DFT results

Within PBE+U, TbErFe2O6 (terbium erbium iron oxide) (space group P1) is found to have a volume of 13 Å³ per atom.

Within PBE+D3(BJ), ordered W0.75Mo0.25S2 (space group P-6m2) is found to have a lattice constant a of 3.152 Å, a lattice constant c of 24.22 Å, a density of 7.204 g/cm³, a mean distance to the nearest neighbour of 2.406 Å, a shortest distance from Mo to its first shell of neighbours of 2.400 Å and a longest distance from Mo to its first shell of neighbours of 2.400 Å.

Within r²SCAN, AuI (space group Cmcm) (remark: doubtful) is found to have a lattice constant c of 3.968 Å.

Within GGA-PBE, CaNaAsO4 (space group Pnma) is found to have a density of 3.241 g/cm³, a mean distance to the nearest neighbour of 1.901 Å, a lattice constant a of 11.61 Å, a lattice constant b of 6.727 Å, a lattice constant c of 5.301 Å and a mean distance from the Ca site to its 6 nearest neighbours of 2.393 Å. In experiments on it, a = 11.486, b = 6.662, c = 5.241 Å (173 K, diffraction, on the paper's own axes).

Within r²SCAN+D3(BJ), NbYSe2Te2 (space group P-6m2) is found to have a lattice constant a of 3.910 Å, a lattice constant c of 12.41 Å, a density of 6.013 g/cm³ and a mean distance to the nearest neighbour of 2.818 Å.

Within LDA, ditantalum pentoxide (Ta2O5) (space group Pbam) (remark: doubtful: it includes the strain energy of another functional's geometry) is found to have an energy relative to the Pmmn structure of 123.8 meV/atom.

wurtzite aluminium nitride (-0.8% isotropic strain within the (10-10) plane) was studied in HSE, where its theoretical band gap equals 5.6 eV. As measured, unstrained AlN (hexagonal, P63mc) has a band gap of 6.0 eV.

ordered Ge0.5Si0.5O2 (space group Cmmm) (uniaxially strained by +3% along [010], zero transverse strain) was studied in HSE, where its theoretical band gap equals 4.3 eV.